Simulation summary

Task: estimate the SCAN result for the point defect Hf_Ti[0] in HfTiCr4 (F-43m) (24-atom supercell, referenced to the pure elements) (remark: doubtful: it includes the strain energy of another functional's geometry).
Answer: formation energy 0.01 eV

Task: estimate the WC result for the (10-10) surface of ZrCrGe (P-62m) (17.5 Å film).
Answer: magnetic moment 0.62 μB/atom

Q: What does HSE06+D3(BJ) give for NiF5 (C2/c)?
A: The largest spin moment on one atom is 0.362 μB.

Q: What does HSE06 give for a (110) film of Pd2AuZn (about 9 Å thick, with Mg for the outermost Au)?
A: The density of states within about 0.2 eV of the Fermi level is 0.293 states/eV per atom.

Q: What does WC give for a neutral Cu interstitial in RhTaO4 (P2/c) (48-atom cell)?
A: The calculated widest gap near the Fermi level is 0.490 eV and the calculated gap between filled and empty levels is 0.000 eV.

Task: estimate the PBEsol result for a (0 1 0) slab of Ca2MnBiO6 (C2/m) (5.6-Å-thick slab) (remark: not the ground state).
Answer: largest spin moment on one atom 1.540 μB

Q: What does PBEsol give for Fr3K2AgP2 (R-3m)?
A: The volume is 35.0 Å³/atom.

Task: estimate the r²SCAN result for Fe3Co4 (Fmmm).
Answer: volume 11.3 Å³/atom

Task: estimate the LDA result for Ga3PAsSb (P21).
Answer: calculated widest gap near the Fermi level 0.303 eV and calculated gap between filled and empty levels 0.303 eV

Task: estimate the vdW-DF3-opt2 result for a 2D form of TiMoSe4 (Cm) (3-layer).
Answer: work function 5.88 eV

Q: What does HSE06 give for the point defect Vac_Y[0] in Y2Ir4RhB4 (Fmmm) (33-atom supercell)?
A: The density of states within about 0.4 eV of the Fermi level is 0.114 states/eV per atom.

Task: estimate the r²SCAN result for the point defect As_S (site 2 of 2) in a sheet of Mo2S2SeTe (with 12.5% arsenic).
Answer: calculated widest gap near the Fermi level 1.060 eV and calculated gap between filled and empty levels 0.254 eV

Q: What does BLYP give for a (10-10) slab of MoPd2Au2 (P-3m1) (7.2-Å-thick slab)?
A: The work function is 4.53 eV.

Task: estimate the PBEsol result for a (1 1 0) slab of Rb2IrO2F4 (C2/m) (20.7-Å-thick slab).
Answer: density of states within about 0.2 eV of the Fermi level 0.555 states/eV per atom, spin polarisation near the Fermi level 98.75 % and largest spin moment on one atom 0.340 μB

Experiment gives MgTa2O6 (P42/mnm) an optical gap of 4.28 eV (at an unstated temperature, from the absorption edge in transmission, on a single crystal).
Task: estimate the HSE06 result for the point defect Au_Ta in trirutile-type magnesium tantalate (1 of 8 replaced) (remark: doubtful).
Answer: calculated widest gap near the Fermi level 2.333 eV

Task: estimate the LDA result for NiAuIn4 (P4/mmm).
Answer: density of states within about 0.4 eV of the Fermi level 0.403 states/eV per atom

Task: estimate the MACE-MPA-0 (machine-learned potential) result for a neutral Sb-on-In antisite in InAl3As2Sb2 (R3m) (32-atom cell, from the pure elements).
Answer: formation energy 1.22 eV

Task: estimate the HSE06 result for a (100)-cut slab of YInGaN3 (ca. 11 Å thick, in the ordered crystal's own setting, outermost N sites occupied by As).
Answer: calculated band gap 0.00 eV

Task: estimate the vdW-DF-cx result for a (1 1 0) slab of Co2NiCu2 (I4mm) (6.9-Å-thick slab).
Answer: magnetic moment 0.80 μB/atom

Task: estimate the HSE06 result for a (0 0 1) slab of HfTi4C2N3 (C2/m) (9.7-Å-thick slab).
Answer: density of states within about 0.2 eV of the Fermi level 0.254 states/eV per atom

Q: What does HSE06 give for the point defect Nb_V in D022 VPd3 (1 of 8 replaced) (remark: doubtful: the cells may be in different spin or electronic states, so their differences needn't come from the stated change)?
A: The density of states within about 0.4 eV of the Fermi level is 0.488 states/eV per atom, the spin polarisation near the Fermi level is 22.62 %, the net spin moment of the cell is 11.5 μB and the largest spin moment on one atom is 2.031 μB.

Q: What does MACE-MPA-0 (machine-learned potential) give for Mg3Y3Ir2Au (P-62m)?
A: The volume is 21.3 Å³/atom.

Task: estimate the HISS result for a 2D form of molybdenum ditelluride (MoTe2) (P-6m2) (4-layer) (remark: doubtful).
Answer: electron effective mass 0.51 m_e

Q: What does HSE06 give for the (10-10) surface of LaRh2NiGa4 (R-3m) (3.6 Å film) (remark: doubtful: it includes the strain energy of another functional's geometry)?
A: The surface energy is 1.41 J/m2.